Calculated properties

| Compound | Symmetry | System | Method | Remark | Result | observed |
|---|---|---|---|---|---|---|
| Si impurity at the hcp Ru (112̄1)[11̄00] symmetric tilt GB | - | substituted for Ru, areal solute concentration 4.77 atoms/nm² | r²SCAN | the solute changed the boundary's structure | shortest silicon-ruthenium distance 2.35 Å; Bader charge of the Si solute 0.65 e; grain boundary expansion relative to the clean boundary, measured along the boundary normal -0.08 Å | - |
| gas-phase reaction Si(SiH3)(OMe)3 → Si(SiH3)(OMe)2 + OMe | - | - | a collision-limit estimate on CCSD(T)//PBE0-D3(BJ) | not checked against measurements | common logarithm of an upper bound on the high-pressure-limit rate constant in s⁻¹ at 200 °C -35.6; common logarithm of an upper bound on the high-pressure-limit rate constant in s⁻¹ at 300 °C -26.0; common logarithm of an upper bound on the high-pressure-limit rate constant in s⁻¹ at 400 °C -19.2 | - |
| gaseous Co(C2Me2)(CO)(NO) | - | name: (2-butyne)(carbonyl)(nitrosyl)cobalt | ωB97M-V//ωB97X-D3(BJ) | spin-contaminated | Co 3d character of the vertically ionized orbital 89 %; Co 4s character of the vertically ionized orbital 8 %; rms radius of the hole orbital for vertical ionization 0.9 Å | - |
| ring-C6 adsorbed on Mo(110) | - | ring-C6: a ring of bare carbon atoms | rev-vdW-DF2 | this method missed its lab check | formation energy (reference species: CH₄(g), H₂(g)) 7.74 eV | - |
| CrB-type HfAl | - | a < c < b | r²SCAN | - | lattice parameter a 3.250 Å; unit-cell parameter b 10.820 Å; c-axis length 4.271 Å | a = 3.253, b = 10.822, c = 4.28 Å (on the paper's own axes) |
| gaseous GeCl2(OSiMe3) | - | name: dichloro(trimethylsiloxo)germanium | ωB97M-V//ωB97X-D3(BJ) | not checked against measurements | adiabatic electron affinity EA_ad 3.66 eV | - |
| gas-phase dissociative ionization e⁻ + AlMe3(NHMe2) → AlMe3 + HNMe2⁺ + 2 e⁻ | - | - | CCSD(T)//ωB97X-D3(BJ) | not checked against measurements | Eth (thermochemical, 0 K) 9.52 eV | - |
| monoclinic HfZrO₄ | Pc | interstitial H complexed with a missing O atom, polar orthorhombic polymorph, (001) planes occupied alternately by hafnium and zirconium, defect of net charge -1 at the oxygen position 2.13 to 2.25 Å from 2 Hf and 2.13 to 2.26 Å from 2 Zr | r²SCAN | - | Bader effective charge of an individual Zr atom at a distance of 2.0 Å from the defect center 2.31 e; Bader effective charge of an individual Zr atom at a distance of 2.1 Å from the defect center 2.34 e; Bader effective charge of an individual Hf atom at a distance of 2.1 Å from the defect center 2.57 e; Bader effective charge of an individual O atom at a distance of 2.4 Å from the defect center -1.35 e; q_Bader(O) averaged over 2 atoms 2.5 Å from the defect center -1.36 e; Bader effective charge of an individual Hf atom at a distance of 2.6 Å from the defect center 2.24 e | - |
| dissociation step *IrH(PF₃) → *IrH + *PF₃ on the (111) facet of Ir | - | - | RPBE//rev-vdW-DF2 | this method puts whole depositions too far uphill | reaction energy E_rxn, non-interacting separate adsorbates 0.28 eV | - |
| amorphous In-Ga oxide (In:Ga = 1:1) | - | In atom (bonded to 6 O; 3.15 Å from the defect) at interstitial H (charge -1; as a hydroxyl; nearest metals Ga at 2.4 Å, In at 2.6 Å, Ga at 2.9 Å, Ga at 3.0 Å and Ga at 3.1 Å) | LAK on r²SCAN geometries | such values missed their lab check, which had only other elements; a learned potential made the glass; metals trap two of the electrons, and in HSE06 such forms are almost never as stable as charge +1; includes a lasting rearrangement of the glass; the sign means little, as η is near 1 | QCC C_Q for In-115 -121 MHz | - |
| two-atom system of uncharged Zn and Lu in free space | - | energetically lowest electronic state obtained | scalar-relativistic r²SCAN | - | ΔE from the lowest to the next-lowest electronic configuration found at R = 0.35 Å 0.80 eV; ΔE from the lowest to the next-lowest electronic configuration found at R = 0.4 Å 0.12 eV; ΔE from the lowest to the next-lowest electronic configuration found at R = 0.45 Å 0.50 eV; ΔE from the lowest to the next-lowest electronic configuration found at R = 0.5 Å 0.56 eV; ΔE from the lowest to the next-lowest electronic configuration found at R = 0.7 Å 0.63 eV; ΔE from the lowest to the next-lowest electronic configuration found at R = 0.8 Å 0.95 eV | - |
| amorphous In₃GaZn₂O₈ capped with amorphous Al₂O₃ | - | O atom (bonded to 2 Al at 1.69 to 1.70 Å with an angle of 136°; 3.7 Å from the defect's centre; 1.9 Å into the amorphous Al2O3 from the interface) at an O vacancy (charge +2; 4.2 Å into the amorphous Al2O3 from the interface) in a stack | r²SCAN ΔSCF on HSE06 geometries | atoms' shifts narrowly missed their lab check; one small model of the interface; includes a wider rearrangement of the stack; includes this model's interface dipole | O 1s core-level shift with respect to the mean binding energy in the interior of a-In₃GaZn₂O₈ without the defect -0.02 eV | - |